Calculations on Ti₂GeO₆ (space group No. 5) with HSE06 yield a computed band gap of 5.86 eV.

Calculations on Ba3P4O13 (space group P1) with DD-r²SCANH with spin-orbit coupling yield a computed band gap of 9.12 eV.

Calculations on ordered Ta₀.₅Nb₀.₅ON (space group No. 7) with r²SCANh yield a net magnetic moment of 0.00 μB/atom.

With r2SCAN, we obtain for CoPtO₄ (space group No. 14) a density of 9.92 g/cm³, an energy above competing phases of 101 meV/atom, a cohesive energy of 4.40 eV/atom and a states at Fermi level of 0.56 per eV per atom.

With r2SCAN, we obtain for TiCuBe (space group No. 74) a net magnetic moment of 0.47 μB/atom.

Calculations on NaHg2F7 (space group P1) with r2SCAN (remark: the magnetic order is undecided) yield a largest atomic moment of 0.20 μB, a magnetisation of 0.06 T, a size of the spin polarisation at Fermi level of 39 % and a lead of parallel spins over the best other order of 0.0 meV per magnetic atom.

With r2SCAN, we obtain for Cs₄CaCr₃Cl₁₂ (space group No. 204) a splitting of the conduction edge between the spins of 1.85 eV.

With r2SCAN, we obtain for Y₂Co₁₅Ni₂ (space group No. 12) a density of 8.20 g/cm³, an energy above competing phases of 20 meV/atom, a cohesive energy of 4.73 eV/atom and a states at Fermi level of 0.87 per eV per atom.

Calculations on SrRu2O6 (space group P-31m) (transition: Néel) with r²SCAN fit to orders, Monte Carlo yield a Néel temperature by the fit to orders of 386 K. Experiment gives SrRu2O6 (P-31m) a Néel temperature of 565 K (by neutron diffraction and magnetisation, on a powder).

With HSE06, we obtain for TlBa₂O₃Br (space group No. 129) a computed band gap of 1.02 eV.

With r²SCAN+rVV10, we obtain for LaCuOTe (lanthanum copper oxytelluride) (space group No. 129) a volume of 20.1 Å³/atom.

Calculations on NiMn₂Cl₆ (space group No. 10) with r²SCAN+U yield a volume of 22.3 Å³/atom.

With r²SCAN+D4, we obtain for HgCN₂ (mercury(II) cyanamide) (space group No. 14) a density of 6.54 g/cm³ and an energy above competing phases of 435 meV/atom.

Calculations on Mg₃GaBN₄ (space group No. 10) with PBE yield a computed band gap of 1.83 eV.

Calculations on Cd₂Sb₃Br (space group No. 15) with HSE06 yield a computed least direct gap of 1.71 eV.

Calculations on NaFe₂F₆ (space group No. 8) with r²SCAN+rVV10 yield a density of 3.61 g/cm³, a cohesive energy of 4.47 eV/atom and a states at Fermi level of 0.334 per eV per atom.

With r2SCAN, we obtain for Li₃BaMg (space group No. 8) a largest atomic moment of 0.09 μB, a magnetisation of 0.03 T and a size of the spin polarisation at Fermi level of 20 %.

Calculations on U2Mo (space group P6/mmm) with r2SCAN yield a formation energy of 0.04 eV/atom.

Calculations on cubic potassium hexafluoromanganate(IV) with HSE06 yield a computed band gap of 5.80 eV.

With r2SCAN, we obtain for infinite-layer SrCuO2 (space group P4/mmm) a net magnetic moment of 0.00 μB/atom.

Calculations on Ni₂In (space group No. 194) with r2SCAN yield a volume of 13.7 Å³/atom.

With r2SCAN, we obtain for CuAl2-type Zr₂Rh a shear modulus of 9 GPa and a Young's modulus of 25 GPa.

With PBE0, we obtain for Li₂CO₃ (lithium carbonate) (space group No. 36) a net magnetic moment of 0.00 μB/atom.

Calculations on Rb₂CdPdCl₆ (space group No. 225) with r²SCAN+rVV10 yield a formation energy of -1.57 eV/atom.

With r²SCAN+rVV10, we obtain for KH₃PO₄F (space group No. 173) a volume of 10.6 Å³/atom. When KH3PO4F (P21/c) is measured, the volume is 11.34 Å³/atom (150 K, diffraction).

Calculations on β-Ga2Se3 (space group Cc) with a fit to the RPA's screening (on r²SCAN's bands) yield an inverse range of the screening of 1.20 Å⁻¹.

Calculations on Cs₂CdTcCl₆ (space group No. 225) with r²SCAN+rVV10 yield a formation energy of -1.60 eV/atom.

Calculations on Th₂(CN₂)N₂ (space group No. 69) with r²SCAN+rVV10 yield a net magnetic moment of 0.00 μB/atom.

With r²SCAN+U, we obtain for Mg2Ni3O8 (space group C2/m) a net magnetic moment of 0.00 μB/atom.

With PBE, we obtain for K₂FeCl₆ (space group No. 139) a largest atomic moment of 1.82 μB, a magnetisation of 0.00 T and a lead of parallel spins over the best other order of -6 meV per magnetic atom.

With PBEsol with the coupling to phonons, we obtain for Ti₃N (space group No. 182) a Sommerfeld coefficient γ of 4.00 mJ/(mol K²).

With PBE, we obtain for Mn₂SnO₆ (space group No. 136) a density of 5.73 g/cm³, an energy above competing phases of 57 meV/atom and a cohesive energy of 4.90 eV/atom.